Calculated properties

AuAg2 [C2/m] | EAM (force field) | volume 17.0 Å³/atom
Ag2 Cu1 Zr1 [I4/mmm, #139] | MS2 | volume 16.8 Å³/atom
CaScPO [Pmma] | DFT (r2SCAN) | volume 19.7 Å³/atom
SnGeSeTe [Pmn21] | DFT (LDA) | volume 25.8 Å³/atom
Ge5 Si2 Sn1 [Cmm2, #35], (001) biaxial strain, ε = +3% | PET-OMat-S (machine-learned potential) | volume 25.2 Å³/atom
Mo1 Ru1 Ti2 [P4/mmm, #123] | HSE03+SOC | volume 14.9 Å³/atom
FrRbKH3 [C2/m] | DFT (r2SCAN) | volume 27.9 Å³/atom
As1 Ba1 Ge1 Zn2 [I4mm, #107] | vdW-DF3-opt2 | volume 22.2 Å³/atom
MoAs2 (molybdenum diarsenide) [C2/m, #12], under uniaxial strain of +4.5% in the [001] direction | DFT (r2SCAN) | volume 17.3 Å³/atom; vs experiment: unstrained MoAs2 (C2): volume 16.77 Å³/atom (diffraction)
CdIn4P4Se [R3m] | r2SCAN-L | volume 26.5 Å³/atom
Y3 Zn1 [P4/mmm, #123] | DFT (PBEsol) | volume 26.5 Å³/atom
epsilon-indium monoselenide, under 2 GPa pressure | rev-vdW-DF2 | volume 28.0 Å³/atom
O5 Sc2 Sr2 [C2/m, #12], under 10 GPa pressure | DFT (PBEsol) | volume 12.9 Å³/atom
Fr1 In1 Se2 [R-3m, #166] | DFT (r2SCAN) | volume 31.5 Å³/atom
HfZr2S4Se2 [P-3m1] | HSE06+D3(BJ) | volume 22.1 Å³/atom
Hf1 Mo2 N6 Nb3 [P3m1, #156] | BEEF-vdW | volume 10.7 Å³/atom